[LDA] brucite-type H2NiO2, under +0.75% of biaxial strain in the (0001) plane: max. atomic spin moment ms = 1.588 μ_B; vs lab value: unstrained H2NiO2 (beta, brucite type, P-3m1): ordered moment = 2 μB (powder, for Ni, neutron diffraction)
[r2SCAN] MnCoF4, (100)-oriented slab, about 10 Å thick ({110} on the underlying tetragonal axes), with Cl for the outermost F: max. atomic spin moment ms = 4.234 μ_B
[LDA] NiIBr (space group #160): max. atomic spin moment ms = 1.239 μ_B
[vdW-DF-C09] Na2NiTiO4 (space group #10): max. atomic spin moment ms = 1.509 μ_B
[r2SCAN] InAl5N6 (space group #8), neutral vacancy on the aluminum sublattice (site 1 of 5), 36-atom cell (remark: doubtful): max. atomic spin moment ms = 0.475 μ_B
[PBE] ilmenite-type MnNiO3 (remark: not the ground state; doubtful): max. atomic spin moment ms = 2.588 μ_B; vs lab value: ordered moment = 2.2 μB (for Mn, neutron diffraction)
[SCAN] rhombohedral BiFeO3 (space group R3c): max. atomic spin moment ms = 3.976 μ_B; vs lab value: ordered moment = 3.7 μB (perovskite, for Fe, neutron diffraction)
[PBEsol0] MgZn2O3 (space group P3m1), Ni substituting for Zn (site 1 of 2), 25% Ni: max. atomic spin moment ms = 1.650 μ_B